DFT results

Q: What does DFT (PBEsol) give for hexagonal SnNi3?
A: The V/N is 12.4 A^3/atom.
Experiment gives it a volume of 12.89 Å³/atom (diffraction).

Task: estimate the DFT (r2SCAN) result for Zn3CdS4 in #215.
Answer: V/N 20.9 A^3/atom

Task: estimate the DFT (r2SCAN) result for Nb2Se2S in #11.
Answer: V/N 19.9 A^3/atom

Q: What does r²SCAN+rVV10 give for CdCu2SiTeSe3 in #8?
A: The V/N is 23.4 A^3/atom.

Q: What does DFT (r2SCAN) give for Cu3Pb in Pmmn?
A: The V/N is 15.6 A^3/atom.

Task: estimate the DFT (r2SCAN) result for Nb24La7TlO72 in #8.
Answer: V/N 14.0 A^3/atom

Q: What does DFT (r2SCAN) give for Ir4Ac8Ba in #12?
A: The V/N is 40.0 A^3/atom.

Task: estimate the r²SCAN+D4 result for I-phase MoCu2S4.
Answer: V/N 20.9 A^3/atom

Task: estimate the DFT (r2SCAN) result for CuYOSe in #129.
Answer: V/N 16.4 A^3/atom

Q: What does hybrid DFT (HSE06) give for Ti2SrRaO6 in #123?
A: The V/N is 12.4 A^3/atom.

Task: estimate the DFT (r2SCAN) result for Nb15CaC8 in #8.
Answer: V/N 14.4 A^3/atom

Q: What does DFT (r2SCAN) give for Sc16CoGe15O56 in #166?
A: The V/N is 10.1 A^3/atom.